compound & space group & system & theory & remark & result & lab value \\
\hline
Sr2Y3ScO8 & Pmn21 & - & HSE & - & formation energy -3.5 eV per atom & - \\
Zr₃TiTe₈ & R3̄m, no. 166 & - & rVV10 & - & elastic constant C44 4.16 GPa; Poisson's ratio (Hill average) 0.322 & - \\
CuGe2Sb3 & Imm2 & - & GGA-PBEsol & without LO-TO splitting & highest zone-center phonon frequency 230 cm⁻¹ & - \\
Ca₂PdN₂ & I4/mmm, no. 139 & - & SevenNet-l3i5 (machine-learned potential) & - & volume 16 Å³ per atom & - \\
Bi₄Te₄SeS & P2/m, no. 10 & on the lattice of Sn4Te4SeS & r2SCAN+rVV10 & - & lowest optical phonon at the zone centre (negative if imaginary) 41.03 cm⁻¹ & - \\
CsRbNaAlH6 & F-43m & -1% biaxial strain in the (001) plane & HLE16 & - & theoretical smallest direct gap 3.750 eV & - \\
Zn2SiGeN4 & Pc & - & GGA-PBEsol & - & static dielectric constant 10 & - \\
Sr2NbO4 & I4/mmm & +2% uniaxial strain along [110] & r²SCAN & - & lattice constant a 4.033 Å; lattice constant c 12.64 Å; density 5.367 g/cm³; mean distance to the nearest neighbour 2.144 Å; shortest distance from Sr to its first shell of neighbours 2.417 Å; longest distance from Sr to its first shell of neighbours 2.417 Å & - \\
fluorite calcium fluoride & - & - & HSE & - & theoretical band gap 9.3 eV & optical gap = 11.11 eV (single crystal, synchrotron normal-incidence reflectance) \\
LaHS₂ & P2₁/m, no. 11 & -1% uniaxial strain along [100] & PET-MAD-S 1.6 (machine-learned potential) & - & lowest optical phonon at the zone centre (negative if imaginary) 66.55 cm⁻¹ & - \\
CaSrSTe & R3m, no. 160 & - & r²SCAN & - & formation energy -2.2 eV per atom & - \\
In₆PAs₄Sb & Pmm2, no. 25 & - & GGA-PBEsol & - & formation energy -0.2 eV per atom & - \\